Crystal; Symmetry; Case; Theory; Remark; Result; experiment
fcc silver; -; -; WC; -; "elastic constant C44 52.89 GPa; Poisson's ratio (Hill average) 0.368; longitudinal speed of sound in a polycrystal 3.952 km/s; transverse speed of sound in a polycrystal 1.803 km/s; elastic Debye temperature 236.5 K"; C44 = 46.1 GPa (single crystal), Poisson's ratio = 0.37 (polycrystal, 295 K), longitudinal speed of sound = 3650 m/s (298 K), transverse speed of sound = 1.677 km/s (298 K), Debye temperature = 225 K (compiled low-temperature limit)
Sc2InN3; P-3m1; -; SevenNet-0 (machine-learned potential); -; elastic constant C44 74.71 GPa; -
CrTiN2; P4/mmm; on the lattice of CrZrN2; PET-OMat-S (machine-learned potential); -; "elastic constant C44 96.27 GPa; Poisson's ratio (Hill average) 0.264; longitudinal speed of sound in a polycrystal 6.827 km/s; transverse speed of sound in a polycrystal 3.864 km/s; elastic Debye temperature 576.9 K"; -
HfTaO4; P4/mmm, #123; -; SevenNet-0 (machine-learned potential); -; "elastic constant C44 56.92 GPa; Poisson's ratio (Hill average) 0.349; longitudinal speed of sound in a polycrystal 5.814 km/s; transverse speed of sound in a polycrystal 2.798 km/s; elastic Debye temperature 424.8 K"; -
L12 titanium trialuminide; Pm-3m, #221; -; r²SCAN; -; "elastic constant C44 87.87 GPa; Poisson's ratio (Hill average) 0.223; longitudinal speed of sound in a polycrystal 8.012 km/s; transverse speed of sound in a polycrystal 4.784 km/s; elastic Debye temperature 632.8 K"; TiAl3 (I4/mmm): Poisson's ratio = 0.196 (ultrasonic pulse echo), Debye temperature = 681 K (single crystal, 295 K, from elastic constants, ultrasonic velocities)
rock-salt zirconium monosulfide; -; -; GGA-PBE; -; elastic constant C44 27.51 GPa; -
Cd2HgSe3; P3m1, #156; -; PET-OMAD-S (machine-learned potential); -; "elastic constant C44 12.21 GPa; Poisson's ratio (Hill average) 0.373; longitudinal speed of sound in a polycrystal 3.284 km/s; transverse speed of sound in a polycrystal 1.479 km/s; elastic Debye temperature 162.9 K"; -
Cd2SnGeO6; R3; -; MACE-MPA-0+D3(BJ) (machine-learned potential); -; elastic constant C44 72.22 GPa; -
In3PAs2; I-4m2, #119; -; LDA; -; "elastic constant C44 39.13 GPa; Poisson's ratio (Hill average) 0.297; Vickers hardness (empirical estimate) 4.457 GPa; longitudinal speed of sound in a polycrystal 4.335 km/s; transverse speed of sound in a polycrystal 2.329 km/s; elastic Debye temperature 259.0 K"; -
MnFeNi6; Fm-3m, #225; -; r²SCAN; -; "elastic constant C44 150.5 GPa; largest spin moment on one atom 3.522 μB; Poisson's ratio (Hill average) 0.275; longitudinal speed of sound in a polycrystal 6.267 km/s; transverse speed of sound in a polycrystal 3.489 km/s; elastic Debye temperature 520.0 K"; -
ordered In0.125Ga0.875Se; P3m1, #156; -; PET-OMAD-S+D3(BJ) (machine-learned potential); -; "elastic constant C44 14.71 GPa; Poisson's ratio (Hill average) 0.254"; -
Al2S3 (aluminum sulfide); R-3c, #167; -; PET-OMat-S (machine-learned potential); -; elastic constant C44 44.35 GPa; -
VZrCN; R3m, #160; -; PET-OMAD-S (machine-learned potential); -; "elastic constant C44 178.1 GPa; Poisson's ratio (Hill average) 0.245; longitudinal speed of sound in a polycrystal 8.266 km/s; transverse speed of sound in a polycrystal 4.805 km/s; elastic Debye temperature 728.2 K"; -
GeSi5; P3m1; -; PET-OMat-S (machine-learned potential); -; "elastic constant C44 52.42 GPa; Poisson's ratio (Hill average) 0.214; Vickers hardness (empirical estimate) 8.799 GPa; longitudinal speed of sound in a polycrystal 7.532 km/s; transverse speed of sound in a polycrystal 4.544 km/s; elastic Debye temperature 543.1 K"; -
Ga5Al3P4As4; R3m, #160; -; MACE-MPA-0 (machine-learned potential); -; "elastic constant C44 34.84 GPa; Poisson's ratio (Hill average) 0.287; Vickers hardness (empirical estimate) 5.973 GPa; longitudinal speed of sound in a polycrystal 5.757 km/s; transverse speed of sound in a polycrystal 3.146 km/s; elastic Debye temperature 371.9 K"; -
Ag6O2ClI; P4/mmm, #123; -; MACE-MPA-0 (machine-learned potential); -; elastic constant C44 7.63 GPa; -
NbGe2Sb; R3m, #160; -; PET-OMat-S (machine-learned potential); doubtful: it relaxed to a cell whose proportions differ from the given one's by over 8%; "elastic constant C44 27.58 GPa; Poisson's ratio (Hill average) 0.345; longitudinal speed of sound in a polycrystal 3.686 km/s; transverse speed of sound in a polycrystal 1.792 km/s; elastic Debye temperature 216.3 K"; -
BiGaO3; R-3, #148; -; SevenNet-0+D3(BJ) (machine-learned potential); doubtful: it relaxed to a cell whose proportions differ from the given one's by over 8%; "elastic constant C44 49.35 GPa; Poisson's ratio (Hill average) 0.335; longitudinal speed of sound in a polycrystal 4.176 km/s; transverse speed of sound in a polycrystal 2.079 km/s; elastic Debye temperature 292.4 K"; -
L12 TaIr3; Pm-3m, #221; -; GGA-PBE; -; "elastic constant C44 254.2 GPa; Poisson's ratio (Hill average) 0.233; longitudinal speed of sound in a polycrystal 5.392 km/s; transverse speed of sound in a polycrystal 3.180 km/s; elastic Debye temperature 424.5 K"; -
RuNi5Cu; P-6m2; -; SevenNet-l3i5 (machine-learned potential); -; "elastic constant C44 46.75 GPa; Poisson's ratio (Hill average) 0.352; longitudinal speed of sound in a polycrystal 5.342 km/s; transverse speed of sound in a polycrystal 2.554 km/s; elastic Debye temperature 379.0 K"; -
ordered Ta0.8Nb0.2C; P-6m2, #187; -; PET-MAD-S 1.6 (machine-learned potential); -; "elastic constant C44 48.73 GPa; Poisson's ratio (Hill average) 0.304; longitudinal speed of sound in a polycrystal 5.325 km/s; transverse speed of sound in a polycrystal 2.823 km/s; elastic Debye temperature 415.0 K"; -
Ga3Al3PAs5; P3m1; on the lattice of In3Al3PAs5; PET-OMat-S+D3(BJ) (machine-learned potential); -; "elastic constant C44 34.14 GPa; Poisson's ratio (Hill average) 0.140; longitudinal speed of sound in a polycrystal 4.878 km/s; transverse speed of sound in a polycrystal 3.158 km/s; elastic Debye temperature 352.5 K"; -
Fe7PtPd6; P4/mmm, #123; -; EAM (force field); -; "elastic constant C44 86.02 GPa; Poisson's ratio (Hill average) 0.359; longitudinal speed of sound in a polycrystal 4.815 km/s; transverse speed of sound in a polycrystal 2.260 km/s; elastic Debye temperature 319.8 K"; -
NbW2CN2; P3m1, #156; -; SevenNet-0 (machine-learned potential); -; "elastic constant C44 50.84 GPa; Poisson's ratio (Hill average) 0.360; longitudinal speed of sound in a polycrystal 5.800 km/s; transverse speed of sound in a polycrystal 2.711 km/s; elastic Debye temperature 411.6 K"; -
Sr2HfZrO6; P4/m, #83; -; MACE-MPA-0 (machine-learned potential); -; "elastic constant C44 89.05 GPa; Poisson's ratio (Hill average) 0.243; longitudinal speed of sound in a polycrystal 6.568 km/s; transverse speed of sound in a polycrystal 3.826 km/s; elastic Debye temperature 521.9 K"; -
Li4SrSe2Br2; P4/mmm; -; PET-MAD-S 1.6 (machine-learned potential); -; "elastic constant C44 8.81 GPa; Poisson's ratio (Hill average) 0.293; longitudinal speed of sound in a polycrystal 3.646 km/s; transverse speed of sound in a polycrystal 1.974 km/s; elastic Debye temperature 222.2 K"; -
PtNiAl; P3m1, #156; -; EAM (force field); doubtful: it relaxed to a cell whose proportions differ from the given one's by over 8%; "elastic constant C44 41.14 GPa; Poisson's ratio (Hill average) 0.360; longitudinal speed of sound in a polycrystal 4.410 km/s; transverse speed of sound in a polycrystal 2.062 km/s; elastic Debye temperature 287.9 K"; -
wurtzite mercury telluride; P63mc, #186; cell parameters taken from CdTe; SevenNet-l3i5 (machine-learned potential); -; "elastic constant C44 9.94 GPa; Poisson's ratio (Hill average) 0.363; longitudinal speed of sound in a polycrystal 2.601 km/s; transverse speed of sound in a polycrystal 1.206 km/s; elastic Debye temperature 122.0 K"; "unstrained HgTe (F-43m): Poisson's ratio = 0.344 (isotropic average of measured elastic constants), longitudinal speed of sound = 2.76 km/s (298 K); unstrained HgTe (sphalerite, F-43m): Debye temperature = 141 K"
K3TaBi2O9; P4/mmm, #123; -; PET-OMat-S (machine-learned potential); -; "elastic constant C44 60.39 GPa; Poisson's ratio (Hill average) 0.187; longitudinal speed of sound in a polycrystal 5.680 km/s; transverse speed of sound in a polycrystal 3.525 km/s; elastic Debye temperature 471.7 K"; -
HoPtBi; P42/mmc, #131; -; SevenNet-0 (machine-learned potential); -; "elastic constant C44 16.44 GPa; Poisson's ratio (Hill average) 0.393; longitudinal speed of sound in a polycrystal 3.133 km/s; transverse speed of sound in a polycrystal 1.313 km/s; elastic Debye temperature 149.4 K"; -
Rh2CuAl2; P3m1, #156; -; MACE-MPA-0 (machine-learned potential); -; "elastic constant C44 21.30 GPa; Poisson's ratio (Hill average) 0.384; longitudinal speed of sound in a polycrystal 5.220 km/s; transverse speed of sound in a polycrystal 2.268 km/s; elastic Debye temperature 306.9 K"; -
Ag2Cu3; R-3m, #166; -; SevenNet-l3i5 (machine-learned potential); -; "elastic constant C44 26.25 GPa; Poisson's ratio (Hill average) 0.377; longitudinal speed of sound in a polycrystal 4.081 km/s; transverse speed of sound in a polycrystal 1.812 km/s; elastic Debye temperature 250.0 K"; -